First-principles data

Task: estimate the r2SCAN+rVV10 result for the (10-1) surface of NaAgSe2 in C2/m.
Answer: surface energy per unit area 0.3 J/m^2

Q: What does DFT-r2SCAN give for CsCl-type rhodium aluminide (spin-orbit: if heavy)?
A: The line resistivity at 8 nm linewidth and 300 K (square cross-section, r2SCAN with any spin-orbit coupling correction) is 36.6 μΩ cm and the κe at 300 K is 175 W/m·K.

Task: estimate the DFT-r2SCAN result for Sr3Ti3O8 in Pmma.
Answer: shear modulus 88 GPa and Young's modulus (Y) 221 GPa

Q: What does r2SCAN+rVV10 give for the (001) surface of CaNiCo2O6 in Cmcm (no spin)?
A: The VBM depth below vacuum is 2.0 eV.

Task: estimate the HSE06 with independent particles, at long wavelengths result for distorted perovskite strontium hafnium sulfide (wavelength: 248).
Answer: static refractive index (HSE06, independent-particle approximation) 2.58 and static birefringence Δn (HSE06, IPA) 0.038

Task: estimate the DFT-r2SCAN result for GaAl7N8 in Cm.
Answer: r2SCAN-BTE phonon thermal conductivity at 300 K, maximised over all directions 147.10 W/m·K

Q: What does r2SCAN+rVV10 give for MgAl2SiP4 in I-4?
A: The volume per atom is 21 Å^3/atom.

Task: estimate the DFT-r2SCAN result for Ti2ZrB6 in P6/mmm.
Answer: enthalpy of formation -1.1 eV/atom

Task: estimate the Eliashberg theory (on r2SCAN's linear response, with PBEsol's spin-orbit correction) result for HfNb3C3N in P4/mmm (spin-orbit: if heavy).
Answer: r2SCAN-based isotropic Migdal–Eliashberg critical temperature corrected for spin-orbit interaction where applicable 20.7 K, anisotropic Eliashberg Tc (r2SCAN, with any spin-orbit correction) 22.3 K, λe-ph 1.21, ωln 22.9 meV, electronic heat capacity coefficient calculated with r2SCAN, after any correction for spin-orbit interaction 15.65 mJ/(mol K²) and defect-free London length λL calculated with r2SCAN, including the spin-orbit correction if any 45 nm

Task: estimate the DFT-r2SCAN result for Tb5Fe12As7 in P4/mmm (remark: 4f moments left out; the magnetic order is undecided).
Answer: net spin moment 1.3 μ_B/atom

Q: What does r2SCAN, from the optical spectrum give for Sc5Se4S2 in C2/m?
A: The plasma frequency of the conduction electrons is 3.76 eV.

Task: estimate the DFT-r2SCAN result for Co3FeSi8 in Pm-3m.
Answer: shear modulus 69 GPa and Young's modulus (Y) 185 GPa

Q: What does DFT-r2SCAN give for Cu3TeSe2 in Imm2?
A: The mass density is 6.31 g/cm^3, the cohesive energy is 3.30 eV/atom and the N(EF) is 0.46 per eV per atom.

As measured, CsF (Fm-3m) has a highest zone-centre phonon of 127 cm⁻¹ (film, far-infrared transmission).
Task: estimate the DFT-r2SCAN result for caesium fluoride in P6_3/mmc.
Answer: ω_max(Γ) without LO-TO splitting 240 cm-1, strongest IR peak intensity normalized to the sum of all IR intensities 64 %, IR intensity of the strongest mode 193 km/mol per formula unit, volume-normalised total infrared band strength 5.64 km/mol per Å³ and ν (strongest IR line) 141 cm-1

Q: What does rev-vdW-DF2 give for SnInTe2 in R-3m?
A: The volume per atom is 31 Å^3/atom.

Task: estimate the DFT-r2SCAN result for AuRa in Pm-3m.
Answer: bulk modulus B0 32 GPa